DFT results

- NiCoPd₂Sb₈ (P-1), (001) plane strained biaxially by +0.75%: BEEF-vdW density of states within about 0.4 eV of the Fermi level 0.479 states/eV per atom
- CoHf₄Se₈ (C2/m): DFT (PBEsol) density of states within about 0.4 eV of the Fermi level 0.328 states/eV per atom, spin polarisation near the Fermi level -25.37 %, largest spin moment on one atom 1.445 μB
- Ni₃Co₆NbTi₂ (R3m): DFT (PBEsol) density of states within about 0.4 eV of the Fermi level 1.124 states/eV per atom, shear modulus (Hill average) 117.1 GPa, Young's modulus (Hill average) 301.7 GPa, elastic constant C11 399.7 GPa, elastic constant C12 163.3 GPa, elastic constant C13 142.7 GPa
- In₃B₅N₆As₂ (Pmm2): r²SCAN+D3(BJ) (remark: doubtful: it relaxed to a cell whose proportions differ from the given one's by over 8%) density of states within about 0.4 eV of the Fermi level 0.277 states/eV per atom
- HfPtCuIn (P4222): r2SCAN meta-GGA density of states within about 0.4 eV of the Fermi level 0.435 states/eV per atom, energy relative to the F-43m order 122.5 meV/atom
- Cu₄Ti₂ZrHfSi₈ (I4mm), applied [110]–[001] shear of +1.5%: DFT (PBEsol) density of states within about 0.4 eV of the Fermi level 0.400 states/eV per atom, energy relative to the unstrained cell 1.191 meV/atom, shear stress 1.800 GPa
- AuIn₃Sr₄N₄ (I4mm), (001) plane strained biaxially by -1.5%: r2SCAN meta-GGA density of states within about 0.4 eV of the Fermi level 0.316 states/eV per atom, energy relative to the unstrained cell 4.046 meV/atom, mean in-plane stress, positive in tension -2.093 GPa
- GaAl₃Hg₄Co₄Rh₄ (P-43m), P = 6 GPa: r2SCAN meta-GGA (remark: doubtful: the average over energy may be far from the value at the Fermi level itself, and can even change the other way) density of states within about 0.4 eV of the Fermi level 0.565 states/eV per atom
- Si₉C₇ (R3m), P = 0.5 GPa: rev-vdW-DF2 (remark: doubtful) density of states within about 0.4 eV of the Fermi level 0.227 states/eV per atom
- Ni₂UB₂C (I4/mmm): PBEsol+SOC density of states within about 0.4 eV of the Fermi level 0.984 states/eV per atom, largest spin moment on one atom 0.792 μB, largest orbital moment on one atom, in size 1.027 μB
- InFe₂Si (P4/mmm), alternating spin-up and spin-down (110) planes: vdW-DF-cx density of states within about 0.4 eV of the Fermi level 1.177 states/eV per atom, largest spin moment on one atom 0.001 μB
- Sn₅In₂Ti₄Ge (Cm): LAK density of states within about 0.4 eV of the Fermi level 0.440 states/eV per atom
- Zn₂Ag₂Pb₃P₄ (P-3m1): vdW-DF-cx density of states within about 0.4 eV of the Fermi level 0.169 states/eV per atom
- NiPd₂Ti₅Si₈ (Pm), (001) plane strained biaxially by +1%: DFT (PBEsol) density of states within about 0.4 eV of the Fermi level 0.478 states/eV per atom, energy relative to the unstrained cell 1.926 meV/atom, mean in-plane stress, positive in tension 2.298 GPa
- FeCuMg₂O₃Se (P4/nmm): r2SCAN meta-GGA density of states within about 0.4 eV of the Fermi level 0.285 states/eV per atom, spin polarisation near the Fermi level -66.36 %, largest spin moment on one atom 3.717 μB
- Ge₅Si₇C₄ (Pm), P = 10 GPa: revTPSS density of states within about 0.4 eV of the Fermi level 0.108 states/eV per atom
- La4Ni3O8 (I4/mmm), at 2 GPa: DFT (PBEsol) density of states within about 0.4 eV of the Fermi level 0.323 states/eV per atom
- TiNb₂Ba₃O₉ (P-3m1), P = 20 GPa: r2SCAN meta-GGA density of states within about 0.4 eV of the Fermi level 0.208 states/eV per atom
- NbHf₃O₈ (Cmmm), uniaxial [010] strain of +4.5%: optB88-vdW density of states within about 0.4 eV of the Fermi level 0.400 states/eV per atom
- MoCuO₄ (P4/nbm): LAK density of states within about 0.4 eV of the Fermi level 0.475 states/eV per atom, spin polarisation near the Fermi level -93.52 %, largest spin moment on one atom 0.641 μB
- In₅Au₈Ni (Amm2): r²SCAN+rVV10 density of states within about 0.4 eV of the Fermi level 0.328 states/eV per atom
- NiSr₂O₄ (I4/mmm), ferromagnetic configuration: v2-sregTM density of states within about 0.4 eV of the Fermi level 0.870 states/eV per atom, spin polarisation near the Fermi level -12.83 %, largest spin moment on one atom 0.303 μB
- URh2Si2 (I4/mmm): r2SCAN meta-GGA density of states within about 0.4 eV of the Fermi level 0.574 states/eV per atom, largest spin moment on one atom 2.312 μB; vs lab value: ordered moment = 1.96 μB (powder, for U, 4.2 K, neutron diffraction)
- Mo₅Ge₃ (I4/mcm), uniaxial [110] strain of -2.25%, laterally clamped: r2SCAN meta-GGA density of states within about 0.4 eV of the Fermi level 0.627 states/eV per atom, energy relative to the unstrained cell 10.22 meV/atom, uniaxial stress, positive in tension -9.999 GPa